CaCu2In (Pmma), neutral In vacancy, 32-atom cell, from the pure elements | r²SCAN+D4 | formation energy 1.72 eV
tetragonal ordered Ba0.5Ca0.5NiSi (P4mm, tetragonal), K_Ba, site fraction 1/4 | r²SCAN+SOC | density of states within about 0.4 eV of the Fermi level 0.663 states/eV per atom
rhombohedral Sc4Co2Cu (R-3m, rhombohedral), (0001) surface, 14.1 Å slab | r2SCAN | mean distance to the nearest neighbour 2.656 Å | distance between the film's outermost nuclei 12.57 Å | shortest distance between two atoms 2.634 Å
rhombohedral Al2B4N5P (R3, rhombohedral), two-dimensional crystal, 1 monolayer | r²SCAN+D3(BJ) (remark: doubtful) | ionization potential 5.56 eV
tetragonal Cu8Si (I4/mmm, tetragonal) | PBEsol | elastic constant C33 209.4 GPa | elastic constant C44 85.34 GPa | Poisson's ratio (Hill average) 0.358 | longitudinal speed of sound in a polycrystal 5.260 km/s | transverse speed of sound in a polycrystal 2.473 km/s | elastic Debye temperature 368.2 K
InSn (Pmmn), (001) surface, 20.1 Å film | r²SCAN+SOC | density of states within about 0.2 eV of the Fermi level 0.410 states/eV per atom
orthorhombic Hf2TiRu4Al (Pmmm, orthorhombic) | HSE06 | bulk modulus 223 GPa
Sr2Ni2As2N (C2/m), Sn substituting for As, 1 in 8 | PBEsol | substitution energy 0.68 eV
Cu3Au-type Pt3Sn, (3 1 1) surface, 6.0 Å slab | HSE06 | work function 4.96 eV
monoclinic Y4RuIr (C2/c, monoclinic), Pd_Ir, site fraction 1/4 | r2SCAN | lattice constant a 8.978 Å | lattice constant b 13.00 Å | lattice constant c 6.358 Å | mean distance from the doped site to its 8 nearest neighbours 3.028 Å | change in volume per atom 0.711 %
monoclinic ScPdNiSi3 (C2/m, monoclinic), Pt_Pd, site fraction 1/8 | HSE06 (remark: doubtful: it includes the strain energy of another functional's geometry) | substitution energy -0.52 eV
rhombohedral antimony telluride (R-3m, rhombohedral), Pd_Sb, site fraction 1/14 | r²SCAN+D3(BJ)-ATM+SOC (remark: doubtful: it includes the strain energy of another functional's geometry) | substitution energy 0.24 eV
trigonal Cu2SnP2 (P-3m1, trigonal), (10-11) surface, 5.9 Å slab | r2SCAN | surface energy 0.52 J/m2
hexagonal V2W (P6_3/mmc, hexagonal), neutral Va_V (site 1 of 2), 36-atom supercell | PBEsol | density of states within about 0.4 eV of the Fermi level 0.799 states/eV per atom
hexagonal ZrNi3Ge2 (P6_3/mmc, hexagonal) | LDA | calculated band gap 0.00 eV
orthorhombic bismuth niobate (Cmc2_1, orthorhombic) | PBEsol (remark: doubtful) | electron effective mass 0.78 m_e
cubic MgZrZn2 (Fm-3m, cubic), (1 1 0) surface, 11.5 Å slab | AM05 (remark: doubtful: it includes the strain energy of another functional's geometry) | surface energy 1.55 J/m2
La6TaO12 (R-3), neutral O vacancy (next to 4 La), 38-atom cell | r2SCAN | mean outward shift of the defect site's first shell of neighbours 0.167 Å | largest shift of a host atom 0.257 Å
orthorhombic Ni4ZnO5 (Immm, orthorhombic), (0 0 1) surface, 21.9 Å slab | HSE06 (remark: not the ground state; doubtful: it includes the strain energy of another functional's geometry) | surface energy 1.92 J/m2
tetragonal ordered Ga0.4Al0.6N (I-4m2, tetragonal), neutral N_Ga, 50-atom supercell | HSE06 | calculated widest gap near the Fermi level 1.302 eV | calculated gap between filled and empty levels 1.302 eV [observed: Ga0.4Al0.6N (alloy, P63mc): band gap = 5.0 eV (film, 10 K, band-edge photoluminescence peak)]
WSn3S4Se4 (R3m), neutral Sn vacancy, 48-atom cell | PBEsol | density of states within about 0.4 eV of the Fermi level 0.354 states/eV per atom
MnFe2CoNi2 (P4mm) | PET-OMat-S (machine-learned potential) | bulk modulus 135 GPa
tetragonal HfNiSi2 (P4/nmm, tetragonal), (1 0 0) surface, 3.7 Å slab | r²SCAN+rVV10 | calculated band gap 0.00 eV
rhombohedral ordered Ir2RhCoAl3.5Ga0.5 (R-3m, rhombohedral), well-separated dopants | r2SCAN (remark: doubtful) | density of states within about 0.4 eV of the Fermi level 0.363 states/eV per atom
tetragonal Ba3Fe2SnO9 (P4/mmm, tetragonal), neutral Va_Ba (site 2 of 2), 30-atom supercell | PBEsol | density of states within about 0.4 eV of the Fermi level 0.314 states/eV per atom | spin polarisation near the Fermi level -16.40 % | net spin moment of the cell 14.41 μB | largest spin moment on one atom 2.664 μB
hexagonal Sc2PBi (P6_3/mmc, hexagonal), (11-20) surface, 5.7 Å slab | PBEsol | density of states within about 0.2 eV of the Fermi level 0.911 states/eV per atom
Cs2SiS3 (C2/m) | rev-vdW-DF2 | calculated widest gap near the Fermi level 2.908 eV | calculated gap between filled and empty levels 2.908 eV
orthorhombic FeGeOS (P2_12_12_1, orthorhombic), (0 1 0) surface, 3.6 Å slab | LDA (remark: doubtful: it includes the strain energy of another functional's geometry) | surface energy 0.65 J/m2
monoclinic Y6SbTe3S2 (C2/m, monoclinic), (0 1 0) surface, 12.3 Å slab | PBEsol | calculated band gap 0.00 eV
β-Mn-type Mo3Al2C, Tl_Al, site fraction 1/8 | SCAN | density of states within about 0.4 eV of the Fermi level 0.616 states/eV per atom
monoclinic Ti4Mo (P2_1/m, monoclinic), (0 1 0) surface, 6.5 Å slab | rev-vdW-DF2 | density of states within about 0.2 eV of the Fermi level 1.846 states/eV per atom
tetragonal RhCo4Ga5 (P4/mmm, tetragonal), (1 1 0) surface, 4.1 Å slab | LDA | calculated band gap 0.00 eV